Simulation summary

CuIn₅Se₈ in P4̄2m, -1% equibiaxial strain in (001) | GGA-PBEsol (remark: doubtful: the gap is so narrow that the bands may be crossed or inverted) | calculated bandgap energy 0.1 eV; vs experiment: CuIn5Se8 (P-42m): band gap 1.32 eV (film)
Pb2HfTiO6 in I4mm | SCAN | calculated bandgap energy 2.6 eV
WAs2 in P6222 | HSE | calculated bandgap energy 0.0 eV
6H-CdI₂ in P3̄m1 | PBE+D3 | calculated bandgap energy 2.2 eV; vs experiment: CdI2 (phase not stated): band gap 3.5 eV
HfZrW2Cr2 in Imm2 | revTPSS | calculated bandgap energy 0.0 eV
NbPt₂S₂Te₄ in P3m1 | DFT-LDA | calculated bandgap energy 0.0 eV
C15 YIr₂, -0.5% equibiaxial strain in (001) | GGA-PBE | calculated bandgap energy 0.0 eV; vs experiment: unstrained YIr2 (Fd-3m): band gap 0 eV (a metal, no gap)
SnSi₇ in Cm, uniaxial [100] strain of +1.5% | GLLB-SC | calculated bandgap energy 0.5 eV
GaAl₂P₃ in I4̄m2, +1% equibiaxial strain in (100) | GW (G0W0 from PBEsol) | calculated bandgap energy 2.2 eV
Hf₃TiO₈ in I4̄2m | RPBE | calculated bandgap energy 3.5 eV
Ta₄SeS, sheet | HSEsol | calculated bandgap energy 0.0 eV
SnSi₃Ge₄ in Amm2, -1.2% equibiaxial strain in (001) | HSE | calculated bandgap energy 0.5 eV